{"formula": "Al₃PAsSb", "sg": "C222₁", "xc": "BEEF-vdW", "mean atomic volume [Å³/atom]": 25}
{"formula": "B3 BeS", "xc": "r2SCAN+rVV10", "calculated direct band gap [eV]": 6.226}
{"formula": "Co₂Si", "sg": "Fm3̄m", "case": "+1% biaxial strain parallel to (001)", "xc": "HSE06", "mean atomic volume [Å³/atom]": 12, "observed": "unstrained Co2Si (Pnma): volume 10.89 Å³/atom (diffraction)"}
{"formula": "MgIn₂SeS₃", "sg": "P1", "case": "uniaxial [100] strain of +1.2%", "xc": "PBEsol", "calculated band gap [eV]": 1.6}
{"formula": "AuInTe₄", "sg": "C2/m", "case": "-3% biaxial strain parallel to (001)", "xc": "HSE06", "remark": "without LO-TO splitting", "highest Γ-point phonon frequency [cm-1]": 179}
{"formula": "Nb₃Rh", "sg": "Pm3̄n", "xc": "r2SCAN", "lattice parameter along the a axis [Å]": 5.145, "theoretical density [g cm⁻³]": 9.304, "avg. NN distance r_NN [Å]": 2.649, "average nearest-neighbor distance around Rh (CN = 12) [Å]": 2.876, "observed": "a = 5.115 Å (A15, quenched from 1000 C, X-ray diffraction)"}
{"formula": "ordered Sn₀.₁₂₅Ge₀.₆₂₅Si₀.₂₅", "sg": "P3m1", "xc": "PBEsol", "mean atomic volume [Å³/atom]": 23}
{"formula": "SrScPt₂Ga₄", "sg": "Amm2", "xc": "PBEsol", "calculated band gap [eV]": 0.0}
{"formula": "NbSi₂C₃", "sg": "Imm2", "xc": "r2SCAN", "calculated band gap [eV]": 0.0}
{"formula": "ordered ZnSe₀.₂₅Te₀.₇₅", "sg": "R3m", "xc": "PET-OMat-S (machine-learned potential)", "remark": "without LO-TO splitting", "highest Γ-point phonon frequency [cm-1]": 208}
{"formula": "Cs₂SrCdCl₆", "sg": "Fm3̄m", "case": "-0.8% biaxial strain parallel to (110)", "xc": "r2SCAN+D4", "energy difference ΔE with respect to the unstrained lattice [meV per atom]": 0.627, "mean in-plane stress σ_∥ (positive = tensile) [GPa]": -0.398}
{"formula": "Zn₂SnSeS₃", "sg": "Cm", "xc": "PBEsol", "hole eff. mass (directional harmonic avg.) [m₀]": 0.350, "G_VRH [GPa]": 23.11, "E_Hill [GPa]": 57.79, "highest Gamma-point phonon wavenumber of the calculated cell [cm-1]": 334.3, "alloy formation enthalpy from the I4̄2m parent compounds Zn₂SnSe₄ and Zn₂SnS₄ [meV per atom]": 2.384, "polycrystalline Poisson's ratio ν (Hill average)": 0.250}
{"formula": "Cu2Hg2Sc2TeS5", "sg": "P1", "xc": "PBEsol", "lowest q = 0 optical phonon frequency ν_opt (minus sign if imaginary) [cm-1]": 27.60}
{"formula": "Ba₂RhCu₂", "sg": "R3̄m", "xc": "SOGGA", "DOS near E_F (about ±0.2 eV) [states/eV per atom]": 0.737}
{"formula": "La₃MgN", "sg": "P4/mmm", "xc": "LDA", "calculated band gap [eV]": 0.0}
{"formula": "LaCuSi2", "sg": "R-3m", "xc": "PET-OMAD-S (machine-learned potential)", "G_VRH [GPa]": 26.62, "E_Hill [GPa]": 72.80, "c11 [GPa]": 129.7, "c12 [GPa]": 86.16, "c13 [GPa]": 58.82, "c33 [GPa]": 156.9}
{"formula": "HfSnS₃Se", "sg": "Cm", "xc": "r2SCAN+D3(BJ)", "mean atomic volume [Å³/atom]": 24}
{"formula": "MgTiFe₄", "sg": "F4̄3m", "xc": "PET-OMat-S (machine-learned potential)", "E_f [eV per atom]": -0.1}
{"formula": "GaAsO4", "sg": "I-4", "xc": "SevenNet-0 (machine-learned potential)", "E_f [eV per atom]": -1.5, "observed": "GaAsO4 (P3121): formation enthalpy -240.6 kcal/mol (298 K)"}
{"formula": "BiInF6", "sg": "R-3", "xc": "PBEsol", "remark": "without LO-TO splitting", "highest Γ-point phonon frequency [cm-1]": 552}
{"formula": "LiSe₂", "sg": "P2₁/c", "xc": "PBEsol", "lowest q = 0 optical phonon frequency ν_opt (minus sign if imaginary) [cm-1]": -73.20}
{"formula": "ZrSe₃", "sg": "P2₁/m", "case": "uniaxial [010] strain of +1%", "xc": "rVV10", "remark": "without LO-TO splitting", "highest Γ-point phonon frequency [cm-1]": 273, "observed": "unstrained ZrSe3 (monoclinic quasi-1D ZrSe3, P21/m): highest zone-centre phonon 302 cm⁻¹ (300 K, Raman scattering)"}
{"formula": "MgCN2", "sg": "R-3m", "case": "+2% biaxial strain in the (0001) plane", "xc": "PBEsol", "static dielectric constant ε_0": 9}
{"formula": "LaGe5", "sg": "Immm", "xc": "r2SCAN", "lattice parameter along the a axis [Å]": 3.982, "lattice parameter b [Å]": 6.332, "c-axis lattice parameter [Å]": 10.08, "theoretical density [g cm⁻³]": 6.562, "avg. NN distance r_NN [Å]": 2.687, "average nearest-neighbor distance around Ge (CN = 3) [Å]": 2.644, "observed": "a = 4.029, b = 6.307, c = 9.978 Å (single crystal, single-crystal X-ray diffraction, on the paper's own axes)"}
{"formula": "ordered BeS₀.₂Te₀.₈", "sg": "R3m", "case": "+2% biaxial strain in (101̄0), no Poisson relaxation", "xc": "HSE06", "avg. NN distance r_NN [Å]": 2.346, "d_min(Te–first shell) [Å]": 2.417, "distance from Te to its farthest first-shell neighbor [Å]": 2.478}
{"formula": "ErAuCu₄", "sg": "F4̄3m", "case": "-1.2% biaxial strain parallel to (001)", "xc": "HSE06", "calculated band gap [eV]": 0.0}
{"formula": "Mg2AuAg", "sg": "Fm-3m", "xc": "r2SCAN+SOC", "mean atomic volume [Å³/atom]": 18}
{"formula": "C15b HfNi₅", "xc": "LDA", "mean atomic volume [Å³/atom]": 12}
{"formula": "TlPd₅As", "sg": "P4/mmm", "xc": "SCAN", "DOS near E_F (about ±0.2 eV) [states/eV per atom]": 0.146}
{"formula": "Ga₃AlN₂Sb₂", "sg": "R3m", "xc": "PBEsol", "c33 [GPa]": 142.4, "c44 [GPa]": 8.16, "polycrystalline Poisson's ratio ν (Hill average)": 0.405, "longitudinal sound speed in the polycrystalline material [km s⁻¹]": 3.602, "polycrystalline transverse sound velocity [km s⁻¹]": 1.442, "Debye temperature from elastic constants [K]": 183.7}
{"formula": "Sr₃CaRh₆Zn₂", "sg": "R3m", "xc": "SG4", "DOS near E_F (about ±0.4 eV) [states/eV per atom]": 0.909, "alloy formation enthalpy from the R3̄m parent compounds Sr₂Rh₃Zn and Ca₂Rh₃Zn [meV per atom]": 4.441}
{"formula": "CaAl₂C₂", "sg": "P3̄m1", "xc": "PBEsol", "lowest q = 0 optical phonon frequency ν_opt (minus sign if imaginary) [cm-1]": 201.3, "mean electronic dielectric constant ε_∞": 9.104, "directionally averaged long-wavelength refractive index": 3.017}